{"compound": "Sr2ZnAsPO8", "space_group": "R3m, #160", "method": "DFT-HSE06", "theoretical band gap [eV]": 4.07}
{"compound": "C6Cl2N2S4", "space_group": "P21/c, #14", "system": "at 2 GPa", "method": "HSE06+D3(BJ)", "theoretical band gap [eV]": 1.08}
{"compound": "AuAlO2 (gold aluminum oxide)", "space_group": "I-42d, #122", "method": "r2SCAN+rVV10", "theoretical band gap [eV]": 0.00}
{"compound": "TiPt2S2Se4", "space_group": "Cm, #8", "system": "+4.5% shear strain between [100] and [010]", "method": "r2SCAN50", "theoretical band gap [eV]": 3.08}
{"compound": "PtPd3Ni2Si3 (platinum palladium nickel silicide)", "space_group": "Amm2, #38", "method": "revTPSS", "theoretical band gap [eV]": 0.00}
{"compound": "Li2SnGeSe4", "space_group": "I-42m", "method": "DD-PBE0", "theoretical band gap [eV]": 1.83}
{"compound": "PdCu2Cd2", "space_group": "R-3m", "method": "HSE03", "theoretical band gap [eV]": 0.00}
{"compound": "Ni3CuInBi", "space_group": "P3m1", "method": "M06-SX", "theoretical band gap [eV]": 0.00}
{"compound": "Y-Sn compound YSn2", "space_group": "Cmcm, #63", "system": "+2.4% biaxial strain in the (001) plane", "method": "AM05", "theoretical band gap [eV]": 0.00}
{"compound": "Zn4Ag4Bi3Sb (zinc silver bismuth antimonide)", "space_group": "I4mm, #107", "method": "DFT (LDA)", "theoretical band gap [eV]": 0.00}
{"compound": "SrCaZnP2 (strontium calcium zinc phosphide)", "space_group": "Cmc21, #36", "system": "-3% biaxial strain in the (001) plane, other dimensions held", "method": "vdW-DF", "theoretical band gap [eV]": 0.97}
{"compound": "C20H14N4", "space_group": "P-1", "method": "rVV10", "remark": "doubtful: the cell isn't fully relaxed", "theoretical band gap [eV]": 1.84}
{"compound": "Pd-Cu-Sn compound Pd4Cu3Sn2", "space_group": "C2/m, #12", "system": "+2% biaxial strain in the (100) plane", "method": "DFT-HSE06", "theoretical band gap [eV]": 0.00}
{"compound": "LaCoC2 (lanthanum cobalt carbide)", "space_group": "P41, #76", "method": "DFT-HSE06", "theoretical band gap [eV]": 0.37}
{"compound": "Nb-Au compound NbAu2", "space_group": "P6/mmm, #191", "system": "-4.5% biaxial strain in the (11-20) plane, other dimensions held", "method": "DFT-HSE06", "theoretical band gap [eV]": 0.00}
{"compound": "Cu3Au-type TiIr3", "method": "MS-B86bl", "theoretical band gap [eV]": 0.00}
{"compound": "hexagonal diamond Si", "space_group": "P63/mmc, #194", "system": "+2.25% shear strain between [11-20] and [0001]", "lab value": "unstrained Si (4-layer polytype, P63/mmc): band gap = 1.2 eV (optical transmission)", "method": "DFT-r2SCAN", "theoretical band gap [eV]": 0.58}
{"compound": "Na2AlNiO4", "space_group": "P2/m", "system": "at 6 GPa", "method": "DFT-HSE06", "remark": "not the ground state", "theoretical band gap [eV]": 1.44}
{"compound": "Li2Ti7Nb6O30", "space_group": "P3", "system": "-1.5% uniaxial strain along [1-100]", "method": "SCAN+rVV10", "theoretical band gap [eV]": 2.94}
{"compound": "CaRu2S5O", "space_group": "Cm, #8", "system": "-2% uniaxial strain along [100]", "method": "DFT-r2SCAN", "theoretical band gap [eV]": 0.00}
{"compound": "Mo3Se2Te4", "space_group": "P-6m2, #187", "method": "HSE12", "theoretical band gap [eV]": 0.77}
{"compound": "NbTi2SSe5", "space_group": "P3m1, #156", "system": "+2% biaxial strain in the (0001) plane", "method": "DFT-HSE06", "theoretical band gap [eV]": 0.00}
{"compound": "Ni4Sn3Sb (nickel tin antimonide)", "space_group": "Cm, #8", "method": "SG4", "theoretical band gap [eV]": 0.00}
{"compound": "Cs2CaCd2S4 (cesium calcium cadmium sulfide)", "space_group": "C2/m, #12", "method": "DFT-HSE06", "theoretical band gap [eV]": 2.99}
{"compound": "Ga5NPAs3", "space_group": "P1, #1", "system": "Cm order with 37% unlike pairs", "method": "DFT-HSE06", "theoretical band gap [eV]": 0.72}
{"compound": "Ba2CuP2", "space_group": "Cmc21", "method": "DFT-PBEsol", "theoretical band gap [eV]": 0.00}
{"compound": "Se", "space_group": "R-3m", "system": "at 8 GPa", "lab value": "Se (P3121) at ambient pressure: band gap = 1.74 eV", "method": "LDA (VWN)", "theoretical band gap [eV]": 0.00}
{"compound": "cubic Cs2ZrI6", "method": "DFT-HSE06", "theoretical band gap [eV]": 2.63}
{"compound": "Sb2S2Se", "space_group": "Immm", "lab value": "Sb2S2Se (alloy, Pnma): band gap = 1.42 eV (film, optical transmission)", "method": "PBE0", "remark": "doubtful", "theoretical band gap [eV]": 0.79}
{"compound": "MgSiAsP", "space_group": "C2", "system": "C2 order", "method": "SCAN", "theoretical band gap [eV]": 1.46}
{"compound": "NiWO4 (nickel tungsten oxide)", "space_group": "P2/c, #13", "lab value": "band gap = 2.97 eV (wolframite)", "method": "SCAN", "theoretical band gap [eV]": 1.72}
{"compound": "GdCoGe3 (gadolinium cobalt germanide)", "space_group": "Cmmm, #65", "method": "DFT-HSE06", "theoretical band gap [eV]": 0.00}